According to r2SCAN, the Ti$_{4}$GeN$_{2}$ (131) surface in Cmcm has a surface energy of 1.90 J/m^2.
According to HSE06, KGeNbO$_{5}$ in Pnma has a computed energy gap of 5.23 eV.
According to B3LYP, tetragonal spinel zinc orthotitanate has a magnetic moment of 0.00 μB/atom.
According to phonons at Γ and the response to a field (r2SCAN+rVV10), CsYHf$_{2}$Te$_{6}$ in Cmc2$_{1}$ (temperature: 900, bands: hse06, carriers: holes, doping: 19) has a static dielectric constant ε$_{s}$ (AMSET input) of 18.5 and an effective polar-optical-phonon (POP) energy of 16 meV.
At the Boltzmann equation in r2SCAN+rVV10, with Br's mass set to 20 level, Ca$_{2}$PrAs$_{2}$Br in P-3m1 (temperature: 300, mass of: Br, mass: 20.0) shows a Tr(κ$_{ph}$)/3 at T = 300 K from the phonon Boltzmann equation at the r2SCAN level, with one atomic species assigned a different mass of 3.24 W/mK, a lattice thermal conductivity along the most conductive direction at 300 K (BTE, r2SCAN, atomic mass of one element changed) of 4.02 W/mK, a lowest directional κ$_{L}$ at 300 K (r2SCAN, phonon BTE, mass of one element altered) of 1.70 W/mK, a lattice thermal conductivity anisotropy κ$_{max}$/κ$_{min}$ at 300 K with one element's mass changed (BTE, r2SCAN) of 2.37, a r2SCAN BTE isotope-pure κ$_{ph}$ at T = 300 K, averaged over directions, with one element assigned a different mass of 3.26 W/mK and a mean relative phonon linewidth at 300 K (BTE, r2SCAN, one element's mass changed) of 1.62 %.
According to r2SCAN, NaW$_{3}$O$_{8}$ in Pmma has a computed energy gap of 0.00 eV.
According to r2SCAN, Co$_{3}$Ni$_{4}$Zn in I4/mmm has a ρ of 9.04 g cm⁻³, an energy above the lowest-energy combination of other phases of 61 meV atom⁻¹, a cohesive energy of 4.28 eV atom⁻¹ and an electronic DOS g(E$_{F}$) of 0.59 per eV per atom.
At the AMSET without the carriers' screening of phonons (r2SCAN's bands fitted to HSE06's, with spin-orbit coupling) level, indium monoxide in I4/mmm (temperature: 900, bands: hse06, carriers: electrons, doping: 19) shows a Seebeck coefficient calculated with AMSET at 900 K and an electron concentration of 10¹⁹ cm⁻³ of -224 μV/K, an AMSET-calculated power factor (PF) at 900 K, maximised over electron concentration of 4.2 μW/(cm K²), a peak n-type thermoelectric power factor S²σ at 900 K along the most favorable axis, from AMSET of 6.5 μW/(cm K²), an AMSET n-type PF_best/PF_worst at 900 K and the optimal doping for the best axis of 2.2 and a maximum n-type thermoelectric figure of merit at 900 K for an assumed κ$_{L}$ of 0.29.
At the r2SCAN level, the (111) surface of Mo7Re4RuAl2 in P4/mmm shows a surface energy of 2.94 J/m^2.
According to r2SCAN+rVV10, Pb$_{2}$Te$_{3}$ in C2/c has a static relative permittivity of 77.3.
At the Boltzmann equation in r2SCAN+U level, Ba$_{3}$Cu$_{26}$O$_{16}$ in R32 (temperature: 300) shows a mean phonon thermal conductivity κ$_{ph}$ at 300 K calculated using r2SCAN with a Hubbard U correction of 0.72 W/mK, a r2SCAN+U BTE phonon thermal conductivity κ$_{ph}$ in the direction of poorest heat conduction at 300 K of 0.70 W/mK, a lattice thermal conductivity anisotropy κ$_{max}$/κ$_{min}$ at 300 K (r2SCAN+U, BTE) of 1.07, an average frequency-normalised phonon broadening at 300 K from r2SCAN+U Boltzmann transport calculations of 4.27 % and a coherence fraction κ$_{C}$/κ$_{L}$ at 300 K (r2SCAN+U, BTE) of 49.93 %.
At the DD-r2SCANH with spin-orbit coupling level, gallium orthophosphate in I-4 shows a computed energy gap of 9.59 eV. As measured, GaPO4 (P3121) has a band gap of 7.1 eV.
At the r2SCAN level, Sr$_{4}$Ti$_{4}$O$_{11}$ in Amm2 shows an average volume per atom of 12.6 Å^3/atom.
According to r2SCAN, LaAcAl$_{2}$O$_{6}$ in Fm-3m has an average volume per atom of 11.2 Å^3/atom.
At the r2SCAN level, silicon disulfide in Fdd2 shows a computed energy gap of 3.42 eV.
At the r2SCAN level, NiZnAl$_{4}$ in P4/mmm (no spin) shows a formation energy per atom of -0.20 eV atom⁻¹.
According to r2SCAN+U, TlCuO$_{2}$ in Cmcm has a ρ of 7.40 g cm⁻³.
At the r2SCAN level, TiN3 in P4/mmm shows a K$_{0}$ of 160 GPa.
According to r2SCAN+rVV10, diindium triselenide in Cc has a formation energy per atom of -0.67 eV atom⁻¹. When In2Se3 (SOL-A) is measured, the formation enthalpy is -78 kcal/mol (298 K).
According to r2SCAN+rVV10, Si$_{4}$B$_{30}$As$_{4}$P in P-1 has a formation energy per atom of -0.19 eV atom⁻¹.
At the r2SCAN+U level, lead nickelate in R-3 shows a computed direct gap E$_{g}$^dir of 0.34 eV.
At the r2SCAN+U level, Pt2VO6 in C2/m shows an average volume per atom of 10.9 Å^3/atom.
According to r2SCAN, with independent particles, Mo$_{2}$Os$_{2}$N in P6$_{3}$/mmc has an imaginary part of the film's refractive index at 365 nm of 3.81 and a film n at 365 nm of 4.19.
At the r2SCAN+rVV10 level, KPS$_{2}$ in Cc shows a ρ of 2.11 g cm⁻³, an energy above the lowest-energy combination of other phases of 110 meV atom⁻¹ and a cohesive energy of 3.44 eV atom⁻¹.